Formula & Symmetry & System & Functional & Remark & Calculated smallest direct gap [eV] & experiment \\
\hline
ordered Ge$_{1.5}$Sn$_{1.5}$N$_{4}$ & R-3m & (11-20) in-plane biaxial strain of -2% & rSCAN & - & 0.980 & - \\
CsCaBr$_{3}$ & P6$_{3}$/mmc & - & HSE06@PBE & - & 5.640 & - \\
AlTaO4 & I41md & - & HSE06@PBE & - & 4.617 & - \\
InP & - & (001) in-plane biaxial strain of +2% & HSE06 hybrid DFT & - & 1.087 & unstrained InP (F-43m): band gap 1.34 eV (298 K) \\
ordered HfS$_{1.2}$Se$_{0.8}$ & P3m1 & - & DFT (PBE) & doubtful: the gap is so narrow that the bands may be crossed or inverted & 0.916 & - \\
ordered Hf$_{0.75}$Zr$_{0.25}$O$_{2}$ & Amm2 & +2.25% [010]/[100] shear strain & GLLB-SC & - & 7.559 & - \\
ordered AlP$_{0.5}$As$_{0.5}$ & R3m & [1-100] axis strained uniaxially by -0.5% & r2SCAN+D3(BJ) & - & 2.583 & - \\
ordered BaSe$_{0.5}$S$_{0.5}$ & P4/mmm & (001) plane strained biaxially by +3.6%, remaining dimensions unchanged & B3PW91 & - & 3.434 & - \\
Cd$_{2}$ZnSeTe$_{2}$ & Imm2 & (100) in-plane biaxial strain of +3% & HSE06@PBE & - & 0.922 & - \\
CdZn$_{5}$O$_{6}$ & Cm & lattice parameters set to CoZn$_{5}$O$_{6}$ values & HSE06 hybrid DFT & - & 2.128 & - \\
Pb2ZrHfO6 & Fm-3m & - & DFT (PBE) & - & 2.370 & - \\
Mg$_{2}$ZnO$_{3}$ & P-3m1 & (0001) in-plane biaxial strain of +2% & GW (G0W0 from PBEsol) & - & 5.078 & - \\
AlB3N4 & P-6m2 & - & r2SCAN meta-GGA & - & 2.963 & - \\
CaZnW2O8 & P2 & - & HSE06@PBE & - & 5.138 & - \\
NaICl$_{2}$ & R-3m & - & GW (G0W0 from PBE) & - & 4.405 & - \\
Mg2CdIn2SiO8 & Cm & +1.6% biaxial strain in the (001) plane & PBE0@PBE & - & 3.670 & - \\
ordered Ge$_{0.5}$Si$_{0.5}$O$_{2}$ & I4$_{1}$md & - & DFT (PBE) & - & 2.892 & - \\
PbHfO2S & P4/mmm & at 6 GPa & HSE06@PBE & - & 2.019 & - \\
HfTiI8 & P2 & - & HSE06 hybrid DFT & - & 2.005 & - \\
SrLaInO4 & I4mm & - & PBE0@PBE & - & 5.803 & - \\
layered perovskite Na$_{2}$La$_{2}$Ti$_{3}$O$_{10}$ & - & (001) in-plane biaxial strain of +1.5% & DFT (PBEsol) & - & 2.140 & unstrained Na2La2Ti3O10 (I4/mmm): band gap 3.5 eV (powder) \\
Cs$_{3}$ScCl$_{6}$ & Fm-3m & - & r2SCAN meta-GGA & - & 4.662 & - \\
ordered Mg$_{0.75}$Zn$_{0.25}$O & Cmmm & - & HSE06@PBE & - & 5.359 & - \\
K2SrGeI6 & P4/mmm & at 1.5 GPa & DFT (PBEsol) & - & 1.177 & - \\
4H-SiC & - & initially P63mc, polymorph 2 & DFT-LDA & - & 3.384 & SiC (3C, F-43m): smallest direct gap 5.8 eV (X5v-X1c critical point transition, assigned with band calculation, reflectivity) \\
ordered Ge$_{0.25}$Si$_{0.75}$ & Cm & [001] axis strained uniaxially by +1% & GFN1-xTB (tight binding) & - & 0.403 & - \\
rutile HfO$_{2}$ & - & [110] axis strained uniaxially by +2% & HSE06@PBE & - & 5.754 & unstrained HfO2 (monoclinic, P21/c): smallest direct gap 5.61 eV (powder, 300 K, diffuse reflectance) \\
K$_{2}$TaNbO$_{6}$ & P4/mmm & - & HSE06@PBE & - & 3.833 & - \\
cubic perovskite LaAlO$_{3}$ & - & (110) in-plane biaxial strain of -3% & SCAN & - & 3.722 & unstrained LaAlO3 (R-3c): band gap 5.6 eV (single crystal, optical measurement) \\
Sc$_{2}$AlN$_{3}$ & I4/mmm & - & DFT-LDA & doubtful: the gap is so narrow that the bands may be crossed or inverted & 0.175 & - \\
Sr$_{3}$Hf$_{2}$ZrO$_{9}$ & P4/mmm & - & HSE06@PBE & - & 5.713 & - \\
ordered Ba$_{0.25}$Ca$_{0.75}$O & C2/m & (010) in-plane biaxial strain of -2.25% & r2SCAN+rVV10 & - & 3.390 & - \\